compound & space group & system & theory & result & observed \\
\hline
triclinic Zn4SiGe3N8 & P1 & uniaxially strained by -1.2% along [010] & r²SCAN & lattice parameter along the a axis 5.425 angstrom; b-axis length 5.368 angstrom; unit-cell edge length c 6.364 angstrom; calculated density 5.553 g/cm3; mean nearest-neighbour distance 1.852 angstrom; minimum first-shell distance around Si 1.744 angstrom & - \\
hexagonal Rh6PbGe & P-6m2 & - & GGA-PBE & lattice parameter along the a axis 5.628 angstrom; unit-cell edge length c 4.454 angstrom; calculated density 12.19 g/cm3; mean nearest-neighbour distance 2.732 angstrom; minimum first-shell distance around Rh 2.695 angstrom; longest Rh–neighbour distance in the first coordination sphere 2.933 angstrom & - \\
In2Al3BN6 & P3m1 & - & GGA-PBE & lattice parameter along the a axis 3.193 angstrom; unit-cell edge length c 15.78 angstrom; calculated density 4.832 g/cm3; mean nearest-neighbour distance 1.874 angstrom & - \\
beta-divanadium nitride & - & - & GGA-PBEsol & lattice parameter along the a axis 4.866 angstrom; unit-cell edge length c 4.510 angstrom; calculated density 6.245 g/cm3; mean nearest-neighbour distance 1.977 angstrom; minimum first-shell distance around N 1.977 angstrom; longest N–neighbour distance in the first coordination sphere 1.979 angstrom & a = 4.917, c = 4.568 Å (β), density = 5.99 g/cm³ (specific gravity) \\
tetragonal TaNbC2 & P4/mmm & uniaxially strained by +1.5% along [110] & r²SCAN & lattice parameter along the a axis 3.183 angstrom; unit-cell edge length c 4.460 angstrom; calculated density 10.95 g/cm3; mean nearest-neighbour distance 2.230 angstrom; minimum first-shell distance around C 2.230 angstrom; longest C–neighbour distance in the first coordination sphere 2.271 angstrom & - \\
calcite-type vanadium borate & - & - & PBE+U & lattice parameter along the a axis 4.687 angstrom; unit-cell edge length c 14.84 angstrom & a = 4.573, c = 14.32 Å (diffraction) \\
orthorhombic YSc3AlN5 & Imm2 & (010) in-plane biaxial strain of +1.2% & r²SCAN & lattice parameter along the a axis 3.201 angstrom; b-axis length 4.556 angstrom; unit-cell edge length c 16.08 angstrom; calculated density 4.542 g/cm3; mean nearest-neighbour distance 2.211 angstrom; minimum first-shell distance around Y 2.279 angstrom & - \\
wurtzite magnesia & P63mc & - & GGA-PBE & lattice parameter along the a axis 3.312 angstrom; unit-cell edge length c 5.112 angstrom; calculated density 2.756 g/cm3; mean nearest-neighbour distance 1.990 angstrom; minimum first-shell distance around O 1.990 angstrom; longest O–neighbour distance in the first coordination sphere 2.005 angstrom & MgO (periclase, Fm-3m): density = 3.58 g/cm³ (298 K) \\